DFT results

As measured, S (Fddd) has a volume of 25.76 Å³/atom (298 K, diffraction). When S [P3121] is calculated with PET-MAD-S 1.6+D3(BJ) (machine-learned potential), the volume is 24.9 Å³ per atom. We ran GGA-PBEsol on a slab cut parallel to the (001) plane of Cu (about 14 Å thick, with cobalt in place of the outermost copper) (remark: doubtful) and found that its density of states within about 0.2 eV of the Fermi level is 0.756 states/eV per atom. Experimentally, MgSiO3 (enstatite, Pbca) has a band gap of 8.8 eV (300 K, normal-incidence specular reflectance). We ran HSE06@PBE on high-temperature clinoenstatite (MgSiO3) [C2/c, No. 15] and found that its theoretical smallest direct gap is 6.517 eV. We ran HSE06@PBE on a (001) slab of NaCl-type MgSe (8.2-Å-thick slab) and found that its ionization potential is 5.92 eV. We ran RPBE on a (11-20) slab of trigonal CSi3 [P3m1, No. 156] (3.4-Å-thick slab) and found that its ionization potential is 4.55 eV. When a V(O)^0 center in monoclinic KReO4 [C2/c, No. 15] (24 atoms per supercell) is calculated with PBE0@PBE, the theoretical gap between filled and empty levels is 4.075 eV. We ran PBEsol+D3(BJ) on a free-standing 2D crystal of rhombohedral BiSbSe3 [R3m, No. 160] (N = 2 layers) and found that its electron affinity is 4.87 eV. When an Al(Sc)^0 center (site 1 of 2) in monoclinic Sc2AlN3 [C2/m, No. 12] (24-atom cell, chemical potentials of the pure elements) is calculated with GGA-PBEsol, the defect formation energy is 1.51 eV. When a (11-20) slab of trigonal PtSeTe [P3m1, No. 156] (9.8-Å-thick slab) is calculated with GGA-PBE, the work function is 4.65 eV. When a neutral F vacancy in PbZr3O4F6 [Fm-3m] (28-atom cell, from the pure elements) is calculated with GGA-PBEsol, the defect formation energy is 5.71 eV. When rhombohedral Sn2Se3S [R-3m, No. 166] is calculated with LDA (remark: doubtful: the gap is so narrow that the bands may be inverted), the hole mass (harmonic mean over directions) is 0.734 m_e. We ran r²SCAN on the (010) surface of TiNbO4 [Cmmm] (13.6 Å film) and found that its density of states within about 0.2 eV of the Fermi level is 0.559 states/eV per atom. When a Zr(Ti) center in tetragonal TaTiCN [P4/mmm, No. 123] (substituted fraction x = 1/8) is calculated with GGA-PBEsol (remark: doubtful: it includes the strain energy of another functional's geometry), the substitution energy is 0.38 eV. When a H(i)^0 center in monoclinic W5Mo2C7 [Cm, No. 8] (42 atoms per supercell) is calculated with GGA-PBE, the density of states within about 0.4 eV of the Fermi level is 0.153 states/eV per atom. When a V(Ga)^0 center (site 4 of 4) in monoclinic Ga4Al4P3As5 [Pm, No. 6] (32 atoms per supercell) is calculated with GGA-PBEsol, the mean outward shift of the defect site's first shell of neighbours is -0.170 Å and the largest shift of a host atom is 0.294 Å. We ran GGA-PBEsol on the (11-20) surface of GaAlNAs [R3m] (3.5 Å film) and found that its theoretical band gap is 2.20 eV. When rhombohedral InGaAl2O6 [R3, No. 146] is calculated with SevenNet-l3i5+D3(BJ) (machine-learned potential), the transverse speed of sound in a polycrystal is 4.282 km/s and the elastic Debye temperature is 663.2 K. When a free-standing 2D crystal of monoclinic Bi4Sb2Te9 [Cm, No. 8] (1-layer) is calculated with r2SCAN+D4 (remark: doubtful: it includes the strain energy of another functional's geometry), the energy of formation is -0.17 eV per atom. We ran rVV10 on a sheet of 3R-MoTe2 [R3m] (1 layer) and found that its mean distance to the nearest neighbour is 2.763 Å, its height between the outermost atoms is 3.652 Å and its lattice constant a is 3.591 Å. As measured, bulk LiZnN (F-43m) has a band gap of 1.98 eV (photoacoustic spectroscopy). We ran GGA-PBEsol on the (110) surface of LiZnN [F-43m] (10.3 Å film) and found that its theoretical band gap is 0.63 eV. Experimentally, AgCl (Fm-3m) has an electron affinity of 3 eV. We ran r²SCAN on a (110) slab of B1 AgCl (3.9-Å-thick slab) and found that its electron affinity is 4.09 eV. We ran GGA-PBEsol on Be3PBi [Pmm2] and found that its theoretical band gap is 0.00 eV. When Al5Ga3B2As10 [R3m] is calculated with GGA-PBE, the energy of formation is -0.10 eV per atom. When a (010) slab of monoclinic Sn2STe [Cm, No. 8] (8.5-Å-thick slab) is calculated with GGA-PBE, the electron affinity is 3.80 eV. When a (010) film of GaAl2N3 (about 14 Å thick ({110} on the underlying cubic axes), with Y for the outermost Al) is calculated with GGA-PBE, the theoretical smallest direct gap is 1.101 eV. When monoclinic LaYTa2O8 [C2, No. 5] is calculated with GGA-PBEsol, the hole mass (harmonic mean over directions) is 2.056 m_e. When a (100) slab of orthorhombic Ga3PAs2 [Pmn21, No. 31] (7.9-Å-thick slab) is calculated with PBEsol+D3(BJ), the ionization potential is 5.02 eV. When hexagonal Zr5AuSn3 [P63/mcm, No. 193] is calculated with r2SCAN+rVV10+SOC, the density of states within about 0.4 eV of the Fermi level is 0.696 states/eV per atom. We ran GGA-PBEsol on rhombohedral Ge7Si [R3, No. 146] (remark: doubtful) and found that its density of states within about 0.4 eV of the Fermi level is 0.181 states/eV per atom. When an As(Al)^0 center (site 3 of 3) in monoclinic Ga2Al3P4As [Cm, No. 8] (30 atoms per supercell) is calculated with PBE0@PBE (remark: doubtful), the theoretical widest gap near the Fermi level is 1.115 eV. We ran HSEsol on monoclinic Li2ScBiS4 [C2/m, No. 12] and found that its theoretical band gap is 2.45 eV. When a sheet of GeS2 [P42/nmc] (3 layers) is calculated with PBE+D3(BJ), the mean distance to the nearest neighbour is 2.248 Å, the height between the outermost atoms is 13.74 Å and the mean spacing of the layers is 5.447 Å.